1. orthorhombic Cs₄GeP₄Se₁₂ (space group Pca2₁): r²SCAN formation enthalpy -0.69 eV atom⁻¹
2. orthorhombic PbSrO₃: BLYP formation enthalpy -1.77 eV atom⁻¹; vs expt.: formation enthalpy -949.4 kJ/mol (powder, 298.15 K, isoperibol solution calorimetry in 6M HCl)
3. tetragonal Au₂Tm (space group I4/mmm): HSE06 formation enthalpy -0.91 eV atom⁻¹
4. α-ThC2 (space group C2/c): revPBE formation enthalpy -0.25 eV atom⁻¹; vs expt.: formation enthalpy -117.2 kJ/mol, or -0.4049 eV/atom (monoclinic, 298 K)
5. CsCl-type AuCs: r²SCAN+rVV10, corrected for spin-orbit coupling formation enthalpy -0.26 eV atom⁻¹
6. KOs2O6 (space group Fd-3m): r²SCAN+D4 formation enthalpy -1.33 eV atom⁻¹
7. hexagonal Ga₃Ce₃Ge₂O₁₀S₃ (space group P6̄2c): HSE06 formation enthalpy -2.29 eV atom⁻¹
8. zinc-blende HgSe (space group F-43m): MACE-MPA-0 (a learned potential that was trained on PBE), at its own relaxed structure and not DFT's formation enthalpy -0.22 eV atom⁻¹; vs expt.: formation enthalpy -59 kJ/mol (cubic)